When chalcopyrite CuAlTe2 is calculated with PBEsol, the calculated lowest direct bandgap is 1.141 eV. Experimentally, it has a band gap of 2.06 eV.
When rhombohedral Cs1 S1 Sb1 Te1 (R3m, No. 160) is calculated with HSE06, the calculated lowest direct bandgap is 2.053 eV and the harmonic mean of the directional hole effective masses is 0.573 m_0.
When tetragonal Ca1 Mo2 O4 (I41/amd, No. 141) (+3.6% [100] uniaxial strain, lateral dimensions fixed) is calculated with r²SCANh, the calculated lowest direct bandgap is 1.976 eV and the maximum spin magnetic moment on a single atom is 2.305 Bohr magnetons.
When KScCdF6 (P312) is calculated with r²SCAN+SOC, the calculated lowest direct bandgap is 5.983 eV.
When Na2CaGeCl6 (R3) (-2.25% biaxial strain in the (0001) plane) is calculated with vdW-DF-C09, the calculated lowest direct bandgap is 4.090 eV.
When rhombohedral Al4 In1 P4 Sb1 (R3m, No. 160) (lattice parameters set to InAl4P4As values) is calculated with HISS, the calculated lowest direct bandgap is 1.927 eV.
We ran DD-r²SCANH on tetragonal O8 Ta1 Ti2 Y1 (I-4m2, No. 119) (lattice parameters set to LaTi2TaO8 values) and found that its calculated lowest direct bandgap is 4.870 eV.
When Sn2TiS3Se3 (P3m1) (at 2 GPa) is calculated with GW (G0W0 from HSE06), the calculated lowest direct bandgap is 1.361 eV.
We ran TPSSh on monoclinic Ga1 In1 N6 Sc4 (P2/m, No. 10) and found that its calculated lowest direct bandgap is 1.768 eV.
We ran PBE0 on InAsO4 (Cmcm) (on the lattice of InVO4) and found that its calculated lowest direct bandgap is 4.161 eV.
We ran DD-r²SCANH on monoclinic Cd3 S3 Te1 Zn1 (Pm, No. 6) and found that its calculated lowest direct bandgap is 2.189 eV.
We ran HSE06 on Mg2AsSbO6 (R-3) and found that its calculated lowest direct bandgap is 3.092 eV and its harmonic mean of the directional hole effective masses is 1.101 m_0.
We ran WC on rhombohedral Al1 O3 Y1 (R-3c, No. 167) (biaxially strained by +2.4% in the (0001) plane) and found that its calculated lowest direct bandgap is 4.715 eV.
We ran PBEsol on In2P2S2Te5Se (P1) and found that its calculated lowest direct bandgap is 0.618 eV.
We ran HSE06 on tetragonal ordered In0.5Ga0.5N (I-42d, No. 122) (+1% equibiaxial strain in (001), other strain components zero) and found that its calculated lowest direct bandgap is 1.373 eV. When In0.5Ga0.5N (alloy, wurtzite, P63mc) is measured, the band gap is 1.75 eV (film, 295 K, optical absorption).
When tetragonal Ag1 Al2 Cu1 Se4 (I-42m, No. 121) is calculated with DD-RSH-CAM, the calculated lowest direct bandgap is 2.074 eV.
When monoclinic Hg1 Mo1 O4 (C2/c, No. 15) (biaxially strained by +1.2% in the (100) plane) is calculated with r2SCAN, the calculated lowest direct bandgap is 2.873 eV.
When Mg3Zn2O5 (I4/mmm) is calculated with LDA, the calculated lowest direct bandgap is 3.163 eV.
When wurtzite BeSe is calculated with HSE06, the calculated lowest direct bandgap is 4.994 eV. Experimentally, BeSe (zincblende, F-43m) has a smallest direct gap of 5.5 eV (direct gap at zone centre).
When monoclinic As1 In3 S3 (Cm, No. 8) is calculated with HSE06, the calculated lowest direct bandgap is 1.265 eV.
When monoclinic Ba6 S5 Te1 (C2/m, No. 12) (+2.25% shear deformation between [001] and [010]) is calculated with RS-DDH+SOC, the calculated lowest direct bandgap is 3.302 eV.
When tetragonal Be1 Cs2 O2 (I4/mmm, No. 139) is calculated with r2SCAN, the calculated lowest direct bandgap is 3.426 eV.
We ran rev-vdW-DF2 on rhombohedral Al1 Se1 (R-3m, No. 166) (lattice parameters set to AlTe values) and found that its calculated lowest direct bandgap is 0.536 eV.
We ran revTPSS on Zn2GeSiN4 (Pm) and found that its calculated lowest direct bandgap is 0.661 eV.
When trigonal Li1 S1 Sc1 Te1 (P3m1, No. 156) (lattice parameters set to LiLuSTe values) is calculated with HSE06, the calculated lowest direct bandgap is 2.399 eV.
We ran HSE06 on orthorhombic O4 Pb1 Zn2 (Cmmm, No. 65) and found that its calculated lowest direct bandgap is 1.595 eV.
We ran HSE06 on trigonal Cd1 K1 Li1 Se2 (P3m1, No. 156) (lattice parameters set to KLiCdS2 values) and found that its calculated lowest direct bandgap is 2.430 eV.
When monoclinic As1 Au2 Ba4 P1 (P2/m, No. 10) is calculated with r²SCAN+D3(BJ)-ATM, the calculated lowest direct bandgap is 0.799 eV.
When monoclinic Cd1 Hg1 Mg2 Te4 (Pm, No. 6) is calculated with PBEsol+D3(BJ), the calculated lowest direct bandgap is 0.892 eV.
We ran r²SCAN+rVV10 on trigonal Bi1 La1 O6 Ti1 (P312, No. 149) and found that its calculated lowest direct bandgap is 2.427 eV.
We ran r²SCANh on orthorhombic As1 Ga2 In2 Sb3 (Pmm2, No. 25) (biaxially strained by -2% in the (100) plane) and found that its calculated lowest direct bandgap is 0.409 eV.
We ran r²SCAN+D3(BJ)-ATM on orthorhombic Ba2 Mg2 S3 Se1 (Pmm2, No. 25) (+2% [001] uniaxial strain) and found that its calculated lowest direct bandgap is 2.505 eV.